1. SnSi(100) in I$\bar{4}$m2, 16.1 Å thin film: RPBE (remark: doubtful: it includes the strain energy of another functional's geometry) surface energy per unit area 0.49 J/m²
2. InSe, cadmium replacing indium in a sheet, substitution level 1/16: r2SCAN meta-GGA electron work function 5.67 eV
3. KPbBr$_{3}$ in Amm2: GGA-PBE (remark: doubtful: it includes the strain energy of another functional's geometry) formation enthalpy -1.34 eV per atom
4. CuSe$_{2}$(001) in Pa$\bar{3}$, 12.1 Å thin film: GGA-PBEsol electron work function 5.00 eV
5. CoSbS in P213, (001) surface, 11.5 Å film: GGA-PBEsol (remark: doubtful: the gap is so narrow that the bands may be crossed or inverted) calculated min. direct gap 0.158 eV [experiment: CoSbS (Pbca): optical gap 0.62 eV (roughly, below 200 K, by extrapolating the optical absorption edge, on a single crystal)]
6. Pd2Co3NiO6 in C2/m, (100) surface, 21.4 Å film: PET-OMat-S (machine-learned potential) surface energy per unit area 0.92 J/m²
7. α-Ga$_{2}$O$_{3}$(0001) in R$\bar{3}$c, 6.7 Å thin film: HSE06@PBE CBM depth below vacuum 3.67 eV [experiment: Ga2O3 (β): electron affinity 4 eV (bulk)]
8. Sr$_{2}$Pd$_{2}$In in C2/c, lead replacing indium, 12.5% Pb doping: GGA-PBE D(E) averaged from about 0.4 eV below to about 0.4 eV above E$_{F}$ 0.473 states/eV per atom
9. SiGeO$_{4}$ in P6$_{3}$: GGA-PBE density 2.662 g/cc, avg. NN distance r$_{NN}$ 1.656 Å, cell length a 5.133 Å, c-axis length 9.005 Å, average distance d$_{avg}$ from Si to the 4 nearest atoms 1.640 Å
10. CuBS2 in I-42d, (110) surface, 5.3 Å film: GGA-PBE (remark: doubtful: it includes the strain energy of another functional's geometry) surface energy per unit area 0.22 J/m²
11. tetragonal zircon BiVO$_{4}$(110), 10.3 Å thin film: GGA-PBEsol CBM depth below vacuum 5.19 eV
12. Ge$_{2}$Si$_{3}$C$_{3}$Sn$_{2}$ in Cm, neutral tin vacancy (4-fold site), vs. pure elements, 30 atoms/cell: GGA-PBEsol E$_{f}$ 5.47 eV
13. Sb$_{2}$SeTe$_{2}$ in R3m, nanosheet, thickness 1 layer: r2SCAN+D4 (remark: doubtful: it includes the strain energy of another functional's geometry) formation enthalpy -0.11 eV per atom
14. CaMnSi in P4/nmm: GGA-PBE cell length a 3.934 Å, c-axis length 7.765 Å, density 3.402 g/cc, avg. NN distance r$_{NN}$ 2.600 Å, shortest interatomic distance 2.394 Å [experiment: a = 4.194 Å (300 K, powder X-ray diffraction)]
15. CsHg$_{2}$ in Fd$\bar{3}$m, neutral mercury self-interstitial, Hg-rich limit, 24-atom supercell: MACE-MPA-0 (machine-learned potential) (remark: doubtful) E$_{f}$ -0.06 eV
16. L12 Pt3Pb in Pm-3m: rev-vdW-DF2 D(E) averaged from about 0.4 eV below to about 0.4 eV above E$_{F}$ 0.362 states/eV per atom
17. TiMoC(100) in I$\bar{4}$m2, 4.2 Å thin film: DFT-LDA (remark: doubtful: it includes the strain energy of another functional's geometry) surface energy per unit area 2.51 J/m²
18. VNbS4 in P-6m2, Ti substituting for V, 1 in 4: SevenNet-0 (machine-learned potential) (remark: doubtful: it includes the strain energy of another functional's geometry) energy of substitution -1.12 eV
19. hcp Tc(10$\bar{1}$0), 7.1 Å thin film: r2SCAN meta-GGA calculated VBM–CBM gap 0.00 eV [experiment: bulk Tc (hcp, P63/mmc): band gap 0 eV (a metal, no gap)]
20. Si$_{3}$C$_{2}$Ge(100) in C2, 5.0 Å thin film: GGA-PBEsol calculated min. direct gap 0.365 eV
21. ZB GaAs: r2SCAN meta-GGA formation enthalpy -0.46 eV per atom [experiment: formation enthalpy -71 kJ/mol (298 K)]
22. CoTiO3 in R-3, Nb substituting for Ti, 1 in 8: GGA-PBE cell length a 5.080 Å, c-axis length 14.07 Å, average bond length at the dopant site (6 nearest neighbors) 2.016 Å, relative change in mean atomic volume 1.188 %
23. SnGeSi2O8 in P1: MACE-MPA-0 (machine-learned potential) transverse acoustic velocity v$_{T}$ in polycrystalline form 2.809 km/s, elastic-constant Debye temperature T$_{D}$ 355.9 K
24. Sc$_{4}$InN$_{5}$(100) in C2/m, 9.2 Å thin film: GGA-PBE electron work function 3.47 eV